At the DFT-r2SCAN level, magnesium carbonate in P321 (remark: without LO-TO splitting) shows an ω$_{max}$(Γ) of 1466 cm-1. In experiments on MgCO3 (R-3c), the highest zone-centre phonon is 1446 cm⁻¹ (single crystal, Raman).